DFT results

Cu3BaK2As3 in P-62m, #189 by r²SCAN+rVV10 → mass density 4.82 g cm⁻³, E_hull (compound itself excluded from the hull) 44 meV/atom, E_coh 3.37 eV/atom, density of states at the Fermi level 0.30 per eV per atom
Be3Co4B in Im-3m, #229 by r²SCAN → magnetic moment 0.00 μ_B/atom
ZnNa2O2 in Pbcn, #60 by r²SCAN → formation energy from the elements -1.54 eV/atom [experiment: ZnNa2O2 (phase not stated): formation enthalpy -1.63 eV/atom (298 K)]
ZrAsTe in Pnma, #62 by r²SCAN → mass density 7.23 g cm⁻³, E_coh 4.44 eV/atom, density of states at the Fermi level 0.491 per eV per atom
alpha-Ga2O3 in R-3c by PBE → compression modulus 200 GPa [experiment: bulk modulus 220 GPa (powder, synchrotron X-ray diffraction in a diamond-anvil cell)]
Ca2MnO5H3 in P-1, #2 by r²SCAN+U+rVV10 → mean atomic volume 11.1 Å³ per atom
Zr2Sc3Na3Se10 in C2/m, #12 by r²SCAN+rVV10 → formation energy from the elements -1.73 eV/atom
TlCs3PoS in Pmn21, #31 by HSE06 → computed Eg^dir 2.26 eV
Cu4S5 in P63/mmc, #194 by r²SCAN → computed bandgap energy 0.00 eV
Ni2AsO6 in P312, #149 by r²SCAN+U → mass density 5.67 g cm⁻³, density of states at the Fermi level 0.36 per eV per atom
SmAgSb2 in P4/nmm by PBEsol → PBEsol Eg of the non-f bands at the Hubbard-I valence 0.0 eV
Os4NiHf5 in Cmcm, #63 by r²SCAN → mass density 16.76 g cm⁻³, E_hull (compound itself excluded from the hull) 30 meV/atom, E_coh 7.58 eV/atom, density of states at the Fermi level 0.20 per eV per atom
ThMnCo4 in F-43m by r²SCAN → largest atomic magnetic moment 3.95 μ_B, magnetisation μ0M 1.24 T, magnitude of the spin polarization at the Fermi level 82 %, ferromagnetic stabilization energy relative to the lowest competing magnetic order 68 meV per magnetic atom
MnGdO4 in P4/nmm, #129 by r²SCAN+U (remark: the magnetic order is undecided) → magnetic moment 0.00 μ_B/atom
pyrite-type ZnSe2 by r²SCANh → formation energy from the elements -0.47 eV/atom
SrCa3FeO5 in P2/m by r²SCAN+U → magnetic moment 0.00 μ_B/atom
CuTlS2 in Pna21, #33 by PBE → mass density 5.98 g cm⁻³, E_hull (compound itself excluded from the hull) 11 meV/atom, E_coh 3.13 eV/atom, density of states at the Fermi level 0.042 per eV per atom [experiment: CuTlS2 (chalcopyrite, I-42d): density 6.32 g/cm³]
SnMnPd2 in P4/mmm, #123 by PBE → largest atomic magnetic moment 3.94 μ_B, magnetisation μ0M 0.00 T, magnitude of the spin polarization at the Fermi level 0.0 %, ferromagnetic stabilization energy relative to the lowest competing magnetic order -19 meV per magnetic atom [experiment: SnMnPd2 (Fm-3m): ordered moment 4.23 μB (for Mn, magnetic and neutron diffraction study); SnMnPd2 (Fm-3m): saturation moment per atom 1.05 μB]
SrN6 in Fddd, #70 by r²SCAN → mass density 2.73 g cm⁻³, E_hull (compound itself excluded from the hull) 44 meV/atom, E_coh 4.59 eV/atom [experiment: density 2.73 g/cm³]
Au2BaGeSe4 in I222, #23 by HSE06 → computed Eg^dir 1.04 eV
Ba3Ir2O9 in R-3m by r²SCAN+rVV10 → mass density 8.11 g cm⁻³, E_hull (compound itself excluded from the hull) -28 meV/atom, E_coh 5.36 eV/atom
HfTe3 in P21/m, #11 by rev-vdW-DF2 → mass density 8.08 g cm⁻³, E_hull (compound itself excluded from the hull) -7 meV/atom, density of states at the Fermi level 0.34 per eV per atom
PtCsF3 in Pm-3m, #221 by r²SCAN → mean atomic volume 17.4 Å³ per atom
Rb2CaFeF6 in Immm by r²SCAN+U → formation energy from the elements -3.26 eV/atom
InI in Cmcm by r²SCAN → ion-clamped dielectric constant (r²SCAN) 9.10 [experiment: electronic permittivity 7.7]
Al3Cs4F13 in P4/mmm, #123 by LDA → mass density 4.77 g cm⁻³
spinel Ni2CuS4 by r²SCAN+rVV10 → mass density 4.78 g cm⁻³, E_hull (compound itself excluded from the hull) -17 meV/atom, E_coh 4.20 eV/atom, density of states at the Fermi level 0.41 per eV per atom [experiment: density 4.76 g/cm³ (fletcherite)]
NiCe2N3 in Immm, #71 by r²SCAN → computed bandgap energy 0.00 eV
YCaNaS3 in Imm2, #44 by r²SCAN → formation energy from the elements -2.23 eV/atom
Ba3MnO5 in I4/mcm by r²SCAN+U → largest atomic magnetic moment 2.36 μ_B, magnetisation μ0M 0.00 T, ferromagnetic stabilization energy relative to the lowest competing magnetic order -3 meV per magnetic atom
V2O5 in P4/nmm, #129 by r²SCAN+U → mass density 3.32 g cm⁻³ [experiment: V2O5 (Pmmn): density 3.4 g/cm³ (given as relative density)]
SrN in P-62m, #189, no spin by r²SCAN+rVV10 → formation energy from the elements -0.54 eV/atom